Computed values

According to DFT-PBEsol, InGaAs2 in I-42d has a C44 of 43.23 GPa, a Voigt-Reuss-Hill Poisson ratio ν_VRH of 0.273, a calculated Vickers hardness (empirical relation) of 5.010 GPa, a longitudinal sound speed in the polycrystalline material of 4.402 km s⁻¹, an isotropic aggregate VS of 2.458 km s⁻¹ and an elastic Debye temperature θD of 277.6 K.

At the PET-OMAD-S (machine-learned potential) level, CaPd2Si2 in I4/mmm shows a C44 of 54.66 GPa, a Voigt-Reuss-Hill Poisson ratio ν_VRH of 0.329, a longitudinal sound speed in the polycrystalline material of 5.224 km s⁻¹, an isotropic aggregate VS of 2.637 km s⁻¹ and an elastic Debye temperature θD of 342.3 K.

At the DFT-PBEsol level, Cu3Au-type Ir3Hf shows a C44 of 227.8 GPa, a Voigt-Reuss-Hill Poisson ratio ν_VRH of 0.267, a longitudinal sound speed in the polycrystalline material of 5.069 km s⁻¹, an isotropic aggregate VS of 2.857 km s⁻¹ and an elastic Debye temperature θD of 383.1 K.

According to PET-MAD-S 1.6 (machine-learned potential), TiHfN2 in P4/nmm has a C44 of 102.8 GPa, a Voigt-Reuss-Hill Poisson ratio ν_VRH of 0.247, a longitudinal sound speed in the polycrystalline material of 6.485 km s⁻¹, an isotropic aggregate VS of 3.760 km s⁻¹ and an elastic Debye temperature θD of 563.0 K.

At the DFT-PBEsol level, In4As3Sb in P3m1 shows a C44 of 19.60 GPa, a Voigt-Reuss-Hill Poisson ratio ν_VRH of 0.305, a calculated Vickers hardness (empirical relation) of 3.452 GPa, a longitudinal sound speed in the polycrystalline material of 3.813 km s⁻¹, an isotropic aggregate VS of 2.018 km s⁻¹ and an elastic Debye temperature θD of 216.6 K.

At the DFT-PBEsol level, BiFeV in F-43m shows a C44 of 12.50 GPa, a Voigt-Reuss-Hill Poisson ratio ν_VRH of 0.411, a longitudinal sound speed in the polycrystalline material of 4.338 km s⁻¹, an isotropic aggregate VS of 1.684 km s⁻¹ and an elastic Debye temperature θD of 222.2 K.

At the PET-OMAD-S (machine-learned potential) level, Bi2Mg2Ca in P-3m1 shows a C44 of 25.98 GPa, a Voigt-Reuss-Hill Poisson ratio ν_VRH of 0.225, a longitudinal sound speed in the polycrystalline material of 3.430 km s⁻¹, an isotropic aggregate VS of 2.044 km s⁻¹ and an elastic Debye temperature θD of 218.1 K.

According to DFT-PBEsol, Li3As in Fm-3m has a C44 of 59.76 GPa, a Voigt-Reuss-Hill Poisson ratio ν_VRH of 0.168, a longitudinal sound speed in the polycrystalline material of 5.528 km s⁻¹, an isotropic aggregate VS of 3.493 km s⁻¹ and an elastic Debye temperature θD of 474.4 K.

At the PET-OMAD-S (machine-learned potential) level, Al2PAs in I-42d shows a C44 of 51.28 GPa, a Voigt-Reuss-Hill Poisson ratio ν_VRH of 0.281, a calculated Vickers hardness (empirical relation) of 5.872 GPa, a longitudinal sound speed in the polycrystalline material of 6.449 km s⁻¹, an isotropic aggregate VS of 3.559 km s⁻¹ and an elastic Debye temperature θD of 423.9 K.

At the DFT-PBEsol level, fluorite-type Ga2Au shows a C44 of 24.61 GPa, a Voigt-Reuss-Hill Poisson ratio ν_VRH of 0.404, a longitudinal sound speed in the polycrystalline material of 3.342 km s⁻¹, an isotropic aggregate VS of 1.341 km s⁻¹ and an elastic Debye temperature θD of 170.2 K. When it is measured, the Debye temperature is 140 K (from 197Au recoil-free fraction, Mössbauer recoil-free fraction).

At the DFT-PBEsol level, AlB2-type MgB2 (remark: doubtful) shows a C44 of 72.02 GPa and a Voigt-Reuss-Hill Poisson ratio ν_VRH of 0.189. Measurements on it find a Poisson's ratio of 0.183 (ceramic, resonant ultrasound spectroscopy).

At the PET-OMAD-S (machine-learned potential) level, rhombohedral YOF shows a C44 of 73.37 GPa, a Voigt-Reuss-Hill Poisson ratio ν_VRH of 0.304, a longitudinal sound speed in the polycrystalline material of 6.421 km s⁻¹, an isotropic aggregate VS of 3.407 km s⁻¹ and an elastic Debye temperature θD of 483.6 K.

According to PET-OMAD-S (machine-learned potential), BiTlSe2 in R-3m has a C44 of 28.97 GPa, a Voigt-Reuss-Hill Poisson ratio ν_VRH of 0.292, a longitudinal sound speed in the polycrystalline material of 2.794 km s⁻¹, an isotropic aggregate VS of 1.514 km s⁻¹ and an elastic Debye temperature θD of 164.5 K.

According to PET-OMAD-S (machine-learned potential), CrSi2 in P6422 has a C44 of 128.9 GPa, a Voigt-Reuss-Hill Poisson ratio ν_VRH of 0.215, a longitudinal sound speed in the polycrystalline material of 8.700 km s⁻¹, an isotropic aggregate VS of 5.244 km s⁻¹ and an elastic Debye temperature θD of 762.7 K. In experiments on it, the C44 is 149.1 GPa (single crystal), the Poisson's ratio is 0.18 and the Debye temperature is 793 K (single crystal, from elastic constants, from the single-crystal elastic constants of Nakamura).

At the SevenNet-l3i5 (machine-learned potential) level, Nb2TaCN2 in P-6m2 shows a C44 of 137.8 GPa, a Voigt-Reuss-Hill Poisson ratio ν_VRH of 0.298, a longitudinal sound speed in the polycrystalline material of 7.277 km s⁻¹, an isotropic aggregate VS of 3.900 km s⁻¹ and an elastic Debye temperature θD of 578.2 K.

At the DFT-PBEsol level, rock-salt AgCl in Fm-3m shows a C44 of 4.64 GPa, a Voigt-Reuss-Hill Poisson ratio ν_VRH of 0.434, a longitudinal sound speed in the polycrystalline material of 3.381 km s⁻¹, an isotropic aggregate VS of 1.153 km s⁻¹ and an elastic Debye temperature θD of 143.2 K. In experiments on it, the C44 is 6.25 GPa (NaCl structure, single crystal, 298 K), the Poisson's ratio is 0.41 (cerargyrite), the longitudinal speed of sound is 3.114 km/s (rock salt, 295 K, Hill average of single-crystal elastic constants, ultrasonic pulse), the transverse speed of sound is 1.206 km/s (rock salt, 300 K, Hill average of single-crystal constants, ultrasonic pulse) and the Debye temperature is 183 K (298 K, calorimetric, fitted to room-temperature data).

According to MACE-MPA-0+D3(BJ) (machine-learned potential), ZnCSe3 in R-3c has a C44 of 14.00 GPa, a Voigt-Reuss-Hill Poisson ratio ν_VRH of 0.354, a longitudinal sound speed in the polycrystalline material of 3.676 km s⁻¹, an isotropic aggregate VS of 1.746 km s⁻¹ and an elastic Debye temperature θD of 214.1 K.

At the DFT-PBEsol level, Hf in Fm-3m shows a C44 of 66.37 GPa, a Voigt-Reuss-Hill Poisson ratio ν_VRH of 0.311, a longitudinal sound speed in the polycrystalline material of 3.540 km s⁻¹, an isotropic aggregate VS of 1.855 km s⁻¹ and an elastic Debye temperature θD of 222.3 K. In the lab, Hf (P63/mmc) shows a Poisson's ratio of 0.29 (298 K), a longitudinal speed of sound of 3840 m/s (polycrystal) and a Debye temperature of 252 K (99.96% purity). In the lab, Hf (hcp, P63/mmc) shows a transverse speed of sound of 2000 m/s.

At the PET-MAD-S 1.6 (machine-learned potential) level, NaCuSi in P63/mmc shows a C44 of 16.95 GPa, a Voigt-Reuss-Hill Poisson ratio ν_VRH of 0.333, a longitudinal sound speed in the polycrystalline material of 4.646 km s⁻¹, an isotropic aggregate VS of 2.327 km s⁻¹ and an elastic Debye temperature θD of 284.1 K.

According to DFT-r2SCAN, Mo2WTa in Fm-3m has a C44 of 99.57 GPa, a polarization-averaged intraband plasma energy of 7.422 eV, a (ρλ)_avg over directions of 7.872 10⁻¹⁶ Ω m², a Voigt-Reuss-Hill Poisson ratio ν_VRH of 0.306, a longitudinal sound speed in the polycrystalline material of 5.480 km s⁻¹ and an isotropic aggregate VS of 2.896 km s⁻¹.

According to DFT-PBEsol, AuAg2In in P-3m1 has a C44 of 28.94 GPa, a Voigt-Reuss-Hill Poisson ratio ν_VRH of 0.396, a longitudinal sound speed in the polycrystalline material of 3.336 km s⁻¹, an isotropic aggregate VS of 1.385 km s⁻¹ and an elastic Debye temperature θD of 177.4 K.

At the DFT-PBEsol level, B1 ScSb shows a C44 of 23.96 GPa, a Voigt-Reuss-Hill Poisson ratio ν_VRH of 0.275, a longitudinal sound speed in the polycrystalline material of 4.666 km s⁻¹, an isotropic aggregate VS of 2.600 km s⁻¹ and an elastic Debye temperature θD of 296.8 K.

At the PET-OMAD-S (machine-learned potential) level, β-Mg3As2 in P-3m1 shows a C44 of 26.28 GPa, a Voigt-Reuss-Hill Poisson ratio ν_VRH of 0.303, a longitudinal sound speed in the polycrystalline material of 4.962 km s⁻¹, an isotropic aggregate VS of 2.640 km s⁻¹ and an elastic Debye temperature θD of 318.4 K.

At the DFT-PBEsol level, TiN (under 10 GPa pressure) shows a C44 of 179.8 GPa, a Voigt-Reuss-Hill Poisson ratio ν_VRH of 0.234, a longitudinal sound speed in the polycrystalline material of 10.59 km s⁻¹, an isotropic aggregate VS of 6.239 km s⁻¹ and an elastic Debye temperature θD of 989.4 K. When TiN (B1, Fm-3m) at ambient pressure is measured, the Debye temperature is 636 K (calorimetric, computed per mole of metal atoms only, low-temperature specific heat). When TiN (Fm-3m) at ambient pressure is measured, the Poisson's ratio is 0.22 (ceramic), the longitudinal speed of sound is 9.4 km/s (Brillouin scattering) and the transverse speed of sound is 5.72 km/s (Brillouin scattering). When TiN (cubic, Fm-3m) at ambient pressure is measured, the C44 is 163 GPa.